C20H28Br2O4 (P21/c): calculated and measured properties

Volume
- calculated, optB88-vdW: 9.509 Å³/atom
- calculated, rVV10: 9.395 Å³/atom
- calculated, HSE06+D3: 9.585 Å³/atom
- calculated, r²SCAN+D3(BJ): 9.488 Å³/atom
- measured: 9.72 Å³/atom (100 K, diffraction)